Calculated properties

formula, symmetry, case, measured, functional, remark, cell volume per atom [Å^3/atom]
ordered Ge0.5Si0.5O2, "Cmmm, no. 65", biaxially strained by +3% in the (001) plane, -, SevenNet-l3i5+D3(BJ) (machine-learned potential), -, 9.0
Si4GeC3, "P-43m, no. 215", -1% uniaxial deformation along [111], -, r2SCAN meta-GGA, -, 12.6
Sb2STe2, R3m, -, -, PBE+D3(BJ), -, 28.4
fcc Rh, -, under 12 GPa, Rh (Fm-3m) at ambient pressure: volume = 13.75 Å³/atom (diffraction), GFN1-xTB (tight binding), -, 13.5
B1 SiC, -, -, SiC (R3m): volume = 10.36 Å³/atom (diffraction), GGA-PBE, -, 8.3
Rb3Na2Br5, I4/mmm, at 4 GPa, -, SevenNet-l3i5 (machine-learned potential), -, 31.2
ZrGeO4, "Cmmm, no. 65", +1% uniaxial deformation along [100], unstrained ZrGeO4 (I41/a): volume = 10.41 Å³/atom (diffraction), DFT-LDA, -, 10.9
Ti2AlC MAX phase, P63/mmc, -, -, MS2, -, 13.8
Na6NAs, "P-6m2, no. 187", -, -, GGA-PBEsol, -, 20.8
ordered Hf0.25Ti0.75O2, "Pm, no. 6", biaxially strained by +1% in the (001) plane, -, GFN1-xTB (tight binding), doubtful: it relaxed to a cell whose proportions differ from the given one's by over 8%, 15.9
Cu2Ge2Se2TeS, "Pm, no. 6", -, -, rVV10, -, 21.1
Fe3Co2Mn, Cmmm, -, -, GGA-PBE, -, 11.5
CaAl2Si2, "P-3m1, no. 164", biaxially strained by +1% in the (0001) plane, unstrained CaAl2Si2 (P-3m1): volume = 21.11 Å³/atom (diffraction), GGA-PBEsol, -, 20.9
ZnCr2O4, "I4_1/amd, no. 141", -, "ZnCr2O4 (Fd-3m): volume = 10.32 Å³/atom (298 K, diffraction)", r2SCAN meta-GGA, -, 10.3
orthorhombic NiGe, "Pnma, no. 62", biaxially strained by +2% in the (001) plane, unstrained NiGe (Pnma): volume = 13.40 Å³/atom (diffraction), PET-MAD-S 1.6 (machine-learned potential), -, 13.5
MnFeCo, I4mm, -2% uniaxial strain along [110], -, vdW-DF-cx, doubtful, 10.2
B2 CoFe, Pm-3m, -, volume = 11.66 Å³/atom (diffraction), r2SCAN meta-GGA, -, 11.4
ordered PbS0.75Se0.25, "Cmmm, no. 65", -, -, PET-OMat-S (machine-learned potential), -, 27.8
Cd2Fe2Ta2O9, "P-3c1, no. 165", -, -, PBE+U, -, 12.6
Nd2S2Te, P-3m1, -, volume = 28.33 Å³/atom (diffraction), GGA-PBE, -, 28.7
CdSnO2, P4mm, -, -, rev-vdW-DF2, -, 17.4
KBiRu2O6, "P4/mmm, no. 123", -, -, MACE-MPA-0 (machine-learned potential), -, 12.6
Ag2InGaTe4, "I-4, no. 82", -, -, r2SCAN meta-GGA, -, 32.4
ordered CdSe0.25Te0.75, "Cm, no. 8", -, -, SevenNet-l3i5 (machine-learned potential), -, 34.9
NbW2Mo, "Pm, no. 6", +0.75% uniaxial deformation along [100], -, GGA-PBE, -, 16.5
In3Ga2P4As, "Imm2, no. 44", -, -, PET-OMat-S (machine-learned potential), -, 24.7
Sr2NbTiO6, "P4/mmm, no. 123", biaxially strained by +1.5% in the (001) plane, -, r2SCAN meta-GGA, -, 12.9
beta1-Ni3Si, -, -, -, GFN1-xTB (tight binding), -, 12.7
InGaScAlO6, Cm, at 7.5 GPa, -, GGA-PBE, -, 11.6
CuSnO2, "P4mm, no. 99", -, -, PBE+D3(BJ), -, 15.3
ZnMnTe2, Pmmm, +1.5% biaxial strain in the (010) plane, -, optB88-vdW, -, 24.3
FeF3, Pm-3m, +1.6% biaxial strain in the (001) plane, unstrained FeF3 (R-3c): volume = 12.98 Å³/atom (diffraction), PBE+U, -, 15.1